First-principles data

crystal & space group & case & functional & remark & theoretical band gap [eV] & measured \\
\hline
CdI2-type silicon disulfide & - & - & evGW0 & - & 2.80 & - \\
Li3SbS4 & Pmn21 & - & an optimally tuned hybrid with spin-orbit coupling & - & 4.31 & - \\
V8O & I4/mmm & - & hybrid DFT (HSE06) & - & 0.00 & - \\
Ge$_2$Te$_3$ & C2 & - & DFT (r2SCAN) & - & 1.08 & - \\
SrHfP2 & I-42d & - & hybrid DFT (HSE06) & - & 1.73 & - \\
PbGeS$_3$ & P2$_1$/c & - & hybrid DFT (HSE06) & - & 2.70 & band gap = 2.4 eV (monoclinic) \\
Ba$_3$BP$_3$O$_{12}$ & Ibca & - & PBE0 & - & 7.63 & - \\
Rb$_2$InGe$_4$As$_7$ & Cm & - & hybrid DFT (HSE06) & - & 0.06 & - \\
Ba$_5$Nb$_2$O$_{10}$ & Cmc2$_1$ & - & r2SCANh & - & 4.01 & - \\
Sr3Ge2P4 & P21/c & start: r²SCAN & GW (G0W0 from r2SCAN) & - & 1.76 & - \\
RaGa4O7 & Pnma & - & DFT (r2SCAN) & - & 3.40 & - \\
rubidium selenate (Rb$_2$SeO$_4$) & Pnma & - & hybrid DFT (HSE06) & - & 5.97 & - \\
MgMo$_2$O$_4$ & F-43m & - & hybrid DFT (HSE06) & - & 2.66 & - \\
CuGa2AsTe2 & I-4m2 & - & r2SCAN+rVV10 & - & 0.41 & - \\
Pd$_5$Ge & C2/m & - & r2SCAN+rVV10 & - & 0.00 & - \\
Sr$_5$Sn$_3$ & P6$_3$/mcm & - & DFT (r2SCAN) & - & 0.00 & - \\
NiAs-type magnesium telluride & - & - & HSEsol & - & 1.48 & MgTe (F-43m): band gap = 3.6 eV \\
BaNi$_5$Ge$_3$ & Cmcm & - & DFT (r2SCAN) & - & 0.00 & - \\
Li$_4$Sr$_3$Ge$_2$N$_6$ & C2/m & - & DFT (r2SCAN) & - & 2.71 & - \\
Hf$_3$SnO$_8$ & P2 & - & hybrid DFT (HSE06) & - & 5.58 & - \\
cubic pyrochlore calcium pyrotantalate & - & - & hybrid DFT (HSE06) & - & 3.79 & - \\
La$_3$BiO$_7$ & Cmcm & - & an optimally tuned hybrid with spin-orbit coupling & - & 3.32 & - \\
LiAlTe2 & I-42d & - & DD-RSH-CAM with spin-orbit coupling & - & 3.31 & - \\
InSbTe$_2$ & R3m & - & hybrid DFT (HSE06) & - & 0.00 & - \\
Tl3BS3 & P21/m & - & hybrid DFT (HSE06) & - & 1.76 & - \\
AlSiCN & Pmc2$_1$ & - & DD-r2SCANH & - & 4.36 & - \\
AuScO$_2$ & P6$_3$/mmc & - & an optimally tuned hybrid with spin-orbit coupling & - & 3.18 & - \\
Bi$_4$Se$_3$S$_3$ & R3m & - & HSE06+D3 & without spin-orbit coupling & 0.70 & - \\
Bi$_4$O$_5$Cl$_2$ & P2$_1$/c & - & DD-r2SCANH with spin-orbit coupling & - & 4.29 & Bi4O5Cl2 (phase not stated): band gap = 2.54 eV (n-type, approximate) \\
Bi5O7I & Ibca & - & DFT (r2SCAN) & - & 3.22 & band gap = 2.59 eV (orthorhombic, powder, UV-Vis diffuse reflectance) \\
CuCoBr$_4$ & P2/m & - & hybrid DFT (HSE06) & - & 1.19 & - \\
Ca$_3$MoO$_6$ & P2$_1$/c & - & HSEsol & - & 3.91 & - \\